Simulation summary

When rhombohedral LiNiSeTe (R3m, no. 160) (at 12 GPa) is calculated with PBEsol, the mean atomic volume is 16 Å^3/atom. When monoclinic LiLa₂RuO₆ (lithium lanthanum ruthenium oxide) (P2₁/c, no. 14) (-2.25% biaxial strain in the (010) plane) is calculated with PBE+rVV10L, the calculated VBM–CBM gap is 0.3 eV. We ran PBE on rhombohedral GaAlO₃ (gallium aluminum oxide) (R3c, no. 161) and found that its mean atomic volume is 10 Å^3/atom. We ran PW91 on Sr2RuNbO6 (P4/mmm) and found that its mean atomic volume is 13 Å^3/atom. We ran PBEsol on trigonal TiW₃C₂N₂ (P3m1, no. 156) (+1.6% uniaxial strain along [1-100]) and found that its average Poisson strain is -0.362 %. When an ultrathin sheet of ordered SnSe₀.₅Te₀.₅ (+3% biaxial strain in its plane) is calculated with PBE, the ionization potential is 4.5 eV. When tetragonal copper(I) gallium oxide (I4mm, no. 107) (at 12 GPa) is calculated with r²SCAN+D3(BJ), the mean carrier speed at the Fermi energy is 5.588 10⁵ m/s. We ran PET-OMAD-S (machine-learned potential) on monoclinic In₄Al₂P₅Sb (Pm, no. 6) (-1.5% uniaxial strain along [001]) and found that its mean atomic volume is 25 Å^3/atom. When triclinic ordered Sn₀.₅Ge₀.₅Sb₂Se₄ (P1, no. 1) is calculated with PBE, the density ρ is 5.162 g/cm3, the ⟨dNN⟩ is 2.640 Å, the a-axis length is 5.923 Å, the b-axis length is 7.000 Å, the lattice parameter c is 11.37 Å and the mean first-shell distance at the Se site is 2.942 Å. We ran LDA on pyrite-type magnesium ditelluride (Pa3̄, no. 205) (+1.5% biaxial strain in the (111) plane) and found that its calculated minimum direct band gap is 0.994 eV. When alpha-quartz SiO2 (P3221) is calculated with PBEsol, the mean atomic volume is 13 Å^3/atom. As measured, it has a volume of 12.55 Å³/atom (diffraction). We ran r²SCAN on tetragonal intermetallic Ta₂NbWRu₄ (P4mm, no. 99) (at 8 GPa) and found that its a-axis length is 2.965 Å, its lattice parameter c is 13.83 Å, its density ρ is 14.24 g/cm3, its ⟨dNN⟩ is 2.679 Å, its shortest W–neighbor distance in the first coordination shell is 2.630 Å and its longest W bond length in the first coordination shell is 2.965 Å. We ran PET-OMat-S (machine-learned potential) on an ultrathin sheet of ordered W₀.₅Mo₀.₅S₂ (+6% uniaxial strain in its plane, at right angles to a shortest lattice vector, other dimensions held) and found that its lowest zone-center optical phonon frequency (negative if imaginary) is 135.2 cm⁻¹. When monoclinic TaZr₃Si₂Ge₂ (Pm, no. 6) is calculated with PET-MAD-S 1.6 (machine-learned potential), the bulk modulus B is 137 GPa. When trigonal HfSnS₂Se₂ (P3m1, no. 156) (-1.5% biaxial strain in the (0001) plane) is calculated with PET-MAD-S 1.6+D3(BJ) (machine-learned potential), the strain-induced change in total energy is 5.523 meV atom⁻¹ and the ⟨σ∥⟩ (tension positive) is -2.416 GPa. We ran HSEsol on an ultrathin sheet of GeSc₂SeTe₃ (-0.5% biaxial strain in its plane) and found that its calculated VBM–CBM gap is 0.3 eV. When tetragonal Li₂BaTa₂O₇ (lithium barium tantalum oxide) (I4/mmm, no. 139) (+0.75% uniaxial strain along [110]) is calculated with r²SCAN, the effective mass of electrons is 0.45 m_0. When BAlN2 (P3m1) is calculated with HSE06@PBE, the calculated minimum direct band gap is 5.892 eV. We ran PET-MAD-S 1.6+D3(BJ) (machine-learned potential) on hexagonal AlBNSb (P6̄m2, no. 187) and found that its ΔHf is 0.3 eV per atom. We ran PBE on LiGdOS (P4/nmm) (-0.5% biaxial strain in the (001) plane) and found that its mean atomic volume is 16 Å^3/atom. We ran PBE on orthorhombic ordered Sn₀.₁₂₅Si₀.₃₇₅Ge₀.₅ (Pmm2, no. 25) (-1% biaxial strain in the (001) plane) (remark: without LO-TO splitting) and found that its ω_max(Γ) is 397 cm⁻¹. We ran r²SCAN on Hf3TiN4 (P21/m) and found that its mean atomic volume is 11 Å^3/atom. When rhombohedral intermetallic Rb₄PtPd (R3̄m, no. 166) (on the lattice of K4PtPd) is calculated with PBEsol, the bulk modulus B is 21 GPa. When GeSb2Te4 (R3m) is calculated with HSEsol, the calculated minimum direct band gap is 0.426 eV.